Q: What does PBEsol give for InGaAsBi (Pmm2)?
A: The lowest zone-centre optic mode frequency (negative when imaginary) is 29.11 cm⁻¹.

Task: estimate the PBE result for HfTiTa2Si8 (Pm) (-3.6% biaxial strain in the (001) plane, other dimensions held).
Answer: density of states within about 0.4 eV of the Fermi energy 0.386 states/eV per atom, total energy per atom referenced to zero strain 53.77 meV per atom and average in-plane stress (tensile positive) -17.23 GPa

Q: What does PBE give for a sheet of As2SeS2 (+1% in-plane biaxial strain)?
A: The mean nearest-neighbour distance is 2.317 Å, the thickness t measured between outermost atomic centres is 2.954 Å, the shortest S–neighbor distance in the first coordination shell is 2.279 Å and the maximum first-shell S–neighbour separation r_max is 2.308 Å.

Task: estimate the GFN1-xTB (tight binding) result for rhombohedral ordered Sn0.2Ge0.4Si0.4 (R3m) (at 2 gigapascals).
Answer: cell volume per atom 24.2 Å³/atom

Q: What does PBEsol give for MnNiSSe (Pmc21) (+1% uniaxial strain along [100], other dimensions held)?
A: The mean nearest-neighbour distance is 2.213 Å, the shortest Se–neighbor distance in the first coordination shell is 2.355 Å and the maximum first-shell Se–neighbour separation r_max is 2.476 Å.

Task: estimate the r²SCAN+rVV10 result for trigonal ordered PtS1.5Se0.5 (P3m1) (remark: doubtful: it includes the strain energy of another functional's geometry).
Answer: formation energy -0.48 eV/atom

When ScF3 (Pm-3m) is measured, the volume is 16.15 Å³/atom (300 K, diffraction).
Q: What does PET-OMAD-S (machine-learned potential) give for cubic scandium fluoride (Fm-3m)?
A: The cell volume per atom is 9.1 Å³/atom.

When unstrained WS2 (P63/mmc) is measured, the smallest direct gap is 1.98 eV (300 K, A exciton transition energy, exciton binding not added).
Q: What does LDA give for hexagonal tungsten disulfide (P6_3/mmc) (+3.6% biaxial (0001) strain at constant perpendicular cell length)?
A: The calculated direct band gap is 1.440 eV.

In the lab, MoP (P-6m2) at ambient pressure shows a volume of 14.35 Å³/atom (diffraction).
Q: What does PBE give for hexagonal molybdenum phosphide (at 4.5 gigapascals)?
A: The cell volume per atom is 14.2 Å³/atom.

Task: estimate the PBE result for trigonal ordered GaSe0.25S0.75 (P3m1).
Answer: calculated band gap 1.32 eV

Task: estimate the PBE result for a sheet of lead(II) oxide.
Answer: electron affinity 1.66 eV

Q: What does PBEsol give for a sheet of carbon (+4.8% in-plane uniaxial strain perpendicular to the shortest lattice vector, other dimensions fixed) (remark: doubtful)?
A: The work function φ is 4.49 eV.

In the lab, SbI3 (R-3) shows a volume of 42.20 Å³/atom (diffraction).
Q: What does r²SCAN+D3(BJ) give for SbI3 (P63)?
A: The cell volume per atom is 43.5 Å³/atom.

Task: estimate the PET-OMAD-S (machine-learned potential) result for monoclinic IrPtGeSi (Pm) (biaxial ε∥ = +3.6%, (001) plane).
Answer: total energy per atom referenced to zero strain 32.65 meV per atom and average in-plane stress (tensile positive) 9.013 GPa

Q: What does LAK give for NbAlB4 (Pmmm)?
A: The cell volume per atom is 9.0 Å³/atom.

Q: What does r2SCAN give for orthorhombic In2YAlN4 (Ama2) (remark: doubtful)?
A: The hole effective mass (harmonic mean over directions) is 3.896 m_0.

Q: What does mBJ give for Hf3Si3N8 (R3)?
A: The hole effective mass (harmonic mean over directions) is 2.093 m_0.

Q: What does rev-vdW-DF2 give for monoclinic ordered MoTe1.75S0.25 (Cm) (biaxial ε∥ = -1.5%, (001) plane)?
A: The calculated band gap is 0.46 eV.

Task: estimate the PET-MAD-S 1.6 (machine-learned potential) result for orthorhombic Pd2Au (Immm).
Answer: lowest zone-centre optic mode frequency (negative when imaginary) 104.4 cm⁻¹

Q: What does rev-vdW-DF2 give for Sn3GeO4 (Cm) (at 3 GPa)?
A: The maximum first-shell Ge–neighbour separation r_max is 1.948 Å and the (V − V0)/V0 is -8.158 %.

Task: estimate the GFN1-xTB (tight binding) result for trigonal In3PAs2 (P3m1).
Answer: bulk modulus K 57 GPa

Q: What does LDA give for trigonal MgB2H8 (P-3m1)?
A: The calculated band gap is 4.66 eV.

Q: What does PBEsol give for a sheet of BaBi2Te4 (at the lattice parameters of PbBi2Te4)?
A: The VBM depth below vacuum is 5.59 eV.

Experimentally, unstrained HFeO2 (α (goethite), Pnma) has an ordered moment of 4 μB (for Fe).
Task: estimate the WC result for α-HFeO2 (biaxial ε∥ = +2%, (010) plane).
Answer: largest local spin magnetic moment μ_spin 3.634 μ_B